β-MoSi2; PBE (remark: doubtful: the gap is so narrow that the bands may be crossed or inverted); calculated minimum direct energy gap 0.525 eV
AlAs2B (R3m, no. 160); PBEsol+D3(BJ); average volume per atom 17.7 Å3/atom
CaO, uniaxial strain ε = +1.5% along [001]; PBEsol; average volume per atom 13.7 Å3/atom [experiment: unstrained CaO (Fm-3m): volume 13.92 Å³/atom (298 K, diffraction)]
InP, at 3 GPa; GW (G₀W₀@PBE); calculated band gap 1.46 eV [experiment: InP (F-43m): band gap 1.3 eV (p-type)]
PtTi3 (Pm-3n, no. 223); LDA; formation energy per atom -0.71 eV/atom
AlTi (P-3m1, no. 164); SevenNet-l3i5 (machine-learned potential); average volume per atom 16.7 Å3/atom
Al2As3In (I-4m2, no. 119); PBEsol; average electron effective mass 0.07 m₀
ordered AlAs0.5P0.5 (R-3m, no. 166); LDA; softest optical mode frequency at q = 0 (negative if unstable) 139.6 cm^-1
D019 InTi3 (P63/mmc, no. 194); r2SCAN; average volume per atom 18.0 Å3/atom
c-AsB, at 3 GPa; PBEsol; calculated minimum direct energy gap 3.284 eV [experiment: AsB (zinc blende, F-43m) at ambient pressure: smallest direct gap 4.12 eV (300 K, spectroscopic ellipsometry)]
AsBaLi (P-6m2, no. 187), at 1 GPa; LDA; average volume per atom 25.0 Å3/atom
3R-CuGaO2, at 5 GPa; PET-OMAD-S (machine-learned potential); average volume per atom 10.6 Å3/atom [experiment: CuGaO2 (R-3m) at ambient pressure: volume 11.32 Å³/atom (diffraction)]